DFT results

ScGaSb2S6 (Pm); HSE06; computed min. direct gap 1.608 eV
strontium hafnate (R-3, rhombohedral), +2% (0001) biaxial strain; HSE06; computed min. direct gap 5.963 eV; vs experimental value: SrHfO3 (Pnma): band gap 6.1 eV (film, spectroscopic ellipsometry)